First-principles data

Formula & Space group & System & Functional & Remark & Result & experimental value \\
\hline
uranium(IV) oxysulfide & P4/nmm, No. 129 & - & r²SCAN & doubtful: it includes the strain energy of another functional's geometry & heat of formation -2.8 eV/atom & - \\
strontium nickelate & P6$_{3}$mc, No. 186 & - & SOGGA & doubtful: it includes the strain energy of another functional's geometry & heat of formation -1.7 eV/atom & - \\
RbAgO$_{2}$ & C2/c, No. 15 & - & r2SCAN+D3(BJ) & - & mean atomic volume 21 Å^3/atom & - \\
Hf3SnSe8 & P2/m & sheet, 1 layer & r2SCAN+D3(BJ) & - & heat of formation -1.2 eV/atom & - \\
Hf5CN4 & C2/m & (100) surface, 13.9 Å film & GGA-PBEsol & - & γ$_{surf}$ 2.8 J/m2 & - \\
Ag$_{3}$BiO$_{4}$ & P$\bar{4}$3n, No. 218 & - & r²SCAN & - & bulk elastic modulus 117 GPa & - \\
ordered In$_{0.8}$Al$_{0.2}$As$_{0.4}$Sb$_{0.6}$ & Imm2, No. 44 & (100) surface plane, slab thickness = 8.9 Å & N12-SX & - & calculated lowest direct band-gap energy E$_{dir}$ 1.308 eV & - \\
Sc2InGaN4 & Pmmm & neutral Sc vacancy, 32-atom cell, from the pure elements & r²SCAN & - & E$_{form}$ 9.8 eV & - \\
LaZn$_{2}$Al$_{2}$ & I4/mmm, No. 139 & Hg$_{\mathrm{Al}}$, substituted fraction x = 1/10 & AM05 & doubtful: it includes the strain energy of another functional's geometry & substitution energy E$_{sub}$ 0.0 eV & - \\
HfPd$_{2}$Cu & P4/mmm, No. 123 & - & r2SCAN+rVV10+SOC & doubtful: it includes the strain energy of another functional's geometry & heat of formation -0.6 eV/atom & - \\
Y$_{7}$LuC$_{3}$N & R3m, No. 160 & - & HSE & - & heat of formation -0.6 eV/atom & - \\
CuInTe2 & I-42d & - & optB88-vdW & - & calculated ε(lowest unoccupied) − ε(highest occupied) 0.088 eV & - \\
ScIrAl2 & Cmcm & (001) surface, 3.5 Å film & r2SCAN+SOC & - & γ$_{surf}$ 1.8 J/m2 & - \\
Ba$_{3}$InSe$_{4}$Cl & I4/mcm, No. 140 & - & r2SCAN+rVV10 & - & calculated widest band gap in the vicinity of the Fermi level 2.805 eV; calculated ε(lowest unoccupied) − ε(highest occupied) 2.805 eV & - \\
Mg$_{2}$Sc$_{2}$Ti & Fmmm, No. 69 & - & GGA-PBEsol & - & mean atomic volume 21 Å^3/atom & - \\
BaCu$_{2}$O$_{2}$ & I4$_{1}$/amd, No. 141 & Hf$_{\mathrm{Cu}}$, substituted fraction x = 1/12 & r²SCAN & doubtful & calculated widest band gap in the vicinity of the Fermi level 0.630 eV & - \\
MgRh$_{2}$ & P6$_{3}$/mmc, No. 194 & (10$\bar{1}$0) surface plane, slab thickness = 13.2 Å & HSE & - & workfunction 3.9 eV & - \\
Mg2Sc2Co & I4/mmm & (110) surface, 8.8 Å film & r²SCAN & - & spin polarisation near the Fermi level 20.25 %; largest atomic spin magnetic moment 1.379 μ_B & - \\
Zr$_{3}$TeSe$_{5}$ & Cm, No. 8 & - & HSE & - & calculated E$_{g}$ 0.5 eV & - \\
ferrous niobate & C2/m, No. 12 & (001) surface plane, slab thickness = 11.9 Å & r²SCAN & - & electron affinity (EA) 2.8 eV & - \\
Co$_{2}$AuSi$_{4}$ & R$\bar{3}$m, No. 166 & Li$_{\mathrm{Au}}$, substituted fraction x = 1/4 & r²SCAN & - & substitution energy E$_{sub}$ 0.1 eV & - \\
Ti$_{2}$Si & P31m, No. 157 & V$_{\mathrm{Ti}}^{×}$ (11-fold site), 27 atoms per supercell & r²SCAN & - & average outward relaxation of the first-neighbor shell around the defect -0.023 Å; displacement d$_{max}$ of the most displaced host atom 0.178 Å & - \\
TlInSe & C2/m & (100) surface, 5.4 Å film & r²SCAN & - & γ$_{surf}$ 0.2 J/m2 & - \\
Tl$_{2}$Cu$_{2}$HfSe$_{4}$ & C2/m, No. 12 & (010) surface plane, slab thickness = 3.8 Å & GGA-PBEsol & - & γ$_{surf}$ 0.3 J/m2 & - \\
Pt$_{4}$Si & P4/nmm, No. 129 & H$_{\mathrm{i}}^{×}$, 40 atoms per supercell & OFR2 & - & N(E) within ~0.4 eV of E$_{F}$ 0.585 states/eV per atom & - \\
CsIn$_{5}$S$_{8}$ & C2/m, No. 12 & V$_{\mathrm{In}}^{×}$ (site 2 of 3), 28 atoms per supercell & r²SCAN & - & average outward relaxation of the first-neighbor shell around the defect 0.367 Å; displacement d$_{max}$ of the most displaced host atom 1.797 Å & - \\
ThNiAl & P$\bar{6}$2m, No. 189 & - & GGA-PBEsol & - & heat of formation -0.6 eV/atom & - \\
ScNiAl4 & P21/m & - & r²SCAN & - & N(E) within ~0.4 eV of E$_{F}$ 0.301 states/eV per atom & - \\
ordered K$_{0.5}$Li$_{0.5}$CuCl$_{2}$ & I222, No. 23 & (100) surface plane, slab thickness = 12.7 Å & GGA-PBEsol & - & IP 5.6 eV & - \\
praseodymium tetraboride & P4/mbm, No. 127 & - & r2SCAN+SOC & - & N(E) within ~0.4 eV of E$_{F}$ 0.345 states/eV per atom; largest atomic spin magnetic moment 1.842 μ_B; maximum absolute local orbital moment 0.432 μ_B & - \\
Cu5Si2S7 & C2 & - & r²SCAN & - & N(E) within ~0.4 eV of E$_{F}$ 0.432 states/eV per atom & - \\
AgNCO & P21/m & - & HSE06+D3 & - & mean atomic volume 16 Å^3/atom & volume 14.89 Å³/atom (diffraction) \\